DFT results

formula & space group & case & functional & remark & calculated band gap [eV] & measured \\
\hline
InAlN2 & P3m1 & -1.5% uniaxial strain along [0001] & HSE06 & - & 1.8 & Al0.5In0.5N (alloy, wurtzite, P63mc): optical gap = 2.56 eV (film, sputtered on sapphire, degenerate n-type 10^20-10^21 cm-3, Burstein-Moss shifted) \\
Mo2PS2 & R-3m & - & r2SCAN+rVV10 & - & 0.0 & - \\
BiSbTe3 & - & 2D sheet & GLLB-SC & - & 1.4 & - \\
tetragonal O4TaY & P-4m2 & - & GW (G₀W₀@PBE) & - & 3.8 & O4TaY (phase not stated): optical gap = 5.2 eV (luminescence excitation spectrum) \\
monoclinic ordered Ge0.25Si0.75O2 & C2/m & +2% biaxial strain in the (100) plane, other dimensions held & LDA & - & 3.3 & - \\
tetragonal Co6NbW & P4/mmm & +2.4% biaxial strain in the (001) plane & LDA & - & 0.0 & - \\
orthorhombic CaMgSi & Pnma & - & PBEsol & - & 0.0 & band gap = 0.26 eV (photoemission) \\
rock-salt LiCl & Fm-3m & +1% biaxial strain in the (001) plane & r2SCAN & - & 7.4 & unstrained LiCl (Fm-3m): optical gap = 8.6 eV (lowest absorption peak) \\
monoclinic O10Ta3V & Pm & +1% biaxial strain in the (001) plane & PBE0 & - & 3.6 & - \\
trigonal SZn & P3m1 & - & PBE & - & 2.6 & SZn (sphalerite, F-43m): band gap = 3.6 eV \\
monoclinic Ge2Pt3Zn3 & Pm & -2.4% biaxial strain in the (001) plane & r2SCAN & doubtful: it relaxed to a cell whose proportions differ from the given one's by over 8% & 0.0 & - \\
β-GaSe & P63/mmc & - & PBE0@PBE & - & 2.3 & band gap = 2.0 eV \\
orthorhombic ordered Sn0.25Si0.75 & Fmm2 & +3% uniaxial strain along [001], other dimensions held & LDA & - & 0.0 & - \\
Ga6Al2P7As & P3m1 & +1.5% biaxial strain in the (0001) plane & HSE06@PBE & - & 1.9 & - \\
tetragonal KNb2O6Rb & P4/mmm & +1.6% uniaxial strain along [001], other dimensions held & B3LYP & - & 3.1 & - \\
monoclinic MoS2Se2W & Pm & +3% biaxial strain in the (001) plane & HSE06@PBE & - & 0.7 & MoS2Se2W (alloy, P63/mmc): optical gap = 1.74 eV (nanostructure, UV-Vis absorbance) \\